rhombohedral Cu1 Lu5 S2 Se6 [R3m] by PET-MAD-S 1.6 (machine-learned potential) -> atomic volume 26 A^3/atom
cubic Ag3 Hf1 Li1 Te4 [P-43m] by r2SCAN -> atomic volume 30 A^3/atom
PbSn4Se5 [C2/m], +2.4% biaxial strain in the (001) plane by PBEsol -> atomic volume 28 A^3/atom
tetragonal Ag1 Al1 Ba2 O4 [P4/mmm] by r2SCAN -> atomic volume 16 A^3/atom
tetragonal Fe1 Hf3 Rh2 [P4/mmm] by r2SCAN (remark: doubtful) -> atomic volume 17 A^3/atom
YLuCl2Br4 [C2], +1.5% biaxial strain in the (001) plane by HSE06+D3 -> atomic volume 36 A^3/atom
tetragonal Au1 Fe2 N1 W1 [P4/mmm] by PBEsol (remark: not the ground state) -> atomic volume 12 A^3/atom
VNbCN [C2/m], at 3 GPa by PET-MAD-S 1.6 (machine-learned potential) -> atomic volume 10 A^3/atom
rhombohedral Co1 F6 Ga1 [R-3], at 7.5 gigapascals by PET-OMat-S (machine-learned potential) -> atomic volume 10 A^3/atom
tetragonal Co3 Ru3 Ti1 W1 [P-4m2], under biaxial strain of +1% in the (100) plane by PBEsol -> atomic volume 13 A^3/atom
rhombohedral Al12 Co1 Cu1 [R-3] by MACE-MPA-0 (machine-learned potential) -> atomic volume 15 A^3/atom
triclinic C5H13N3O3 [P-1] by PET-OMat-S+D3(BJ) (machine-learned potential) -> atomic volume 9 A^3/atom; vs measured: volume = 9.02 Å³/atom (120 K, diffraction)
trigonal Co3 Pt2 Si4 [P3m1] by HSE06 -> atomic volume 13 A^3/atom
cubic Cr3 Ge1 [Fm-3m], under biaxial strain of -1% in the (111) plane by r2SCAN -> atomic volume 13 A^3/atom
monoclinic Cu1 Ga1 Te2 [Pm] by r2SCAN+D3(BJ) -> atomic volume 26 A^3/atom
trigonal As3 B2 Ga2 Sb1 [P3m1], under biaxial strain of -1% in the (10-10) plane by r2SCAN -> atomic volume 19 A^3/atom
Al2Zr2TeSe [P4mm] by PET-OMat-S (machine-learned potential) -> atomic volume 22 A^3/atom
tetragonal Os1 Pt3 Si4 Y2 [P-4m2], under biaxial strain of -1.2% in the (001) plane by r2SCAN -> atomic volume 17 A^3/atom
trigonal Ca1 K2 Se2 [P-3m1], under biaxial strain of -0.8% in the (10-10) plane by MS0 -> atomic volume 32 A^3/atom
V2FePt9 [P4/mmm] by PBEsol -> atomic volume 14 A^3/atom
Hf3Zr2N4 [C2/m] by r2SCAN -> atomic volume 13 A^3/atom
rhombohedral Ag2 Ba1 Si1 [R3m] by MACE-MPA-0 (machine-learned potential) -> atomic volume 26 A^3/atom
rhombohedral Co6 Nb1 Ni3 Ti2 [R3m], under biaxial strain of -1% in the (11-20) plane by PET-OMat-S (machine-learned potential) -> atomic volume 12 A^3/atom
tetragonal Cd3 Ni4 Ti1 [I4/mmm] by r2SCAN -> atomic volume 14 A^3/atom
Ag5PdAl [P1], at 4 GPa by r2SCAN -> atomic volume 16 A^3/atom
monoclinic La4 P2 Se1 V1 [P2/m] by HSE06 (remark: not the ground state) -> atomic volume 29 A^3/atom
rhombohedral Hg1 Pb3 S2 Se2 [R3m] by r2SCAN -> atomic volume 27 A^3/atom
double perovskite Ba2MgWO6 [Fm-3m] by r2SCAN -> atomic volume 13 A^3/atom; vs measured: volume = 13.35 Å³/atom (diffraction)
rhombohedral C2 N2 Ta1 Zr3 [R-3m] by r2SCAN -> atomic volume 12 A^3/atom
V3MoC4 [P4/mmm] by HSE06 -> atomic volume 9 A^3/atom
orthorhombic Lu1 Se2 [Pmmn], uniaxially strained by +3% along [100] by r2SCAN -> atomic volume 22 A^3/atom
VGe2 [P6222], +1.2% biaxial strain in the (11-20) plane by r2SCAN -> atomic volume 15 A^3/atom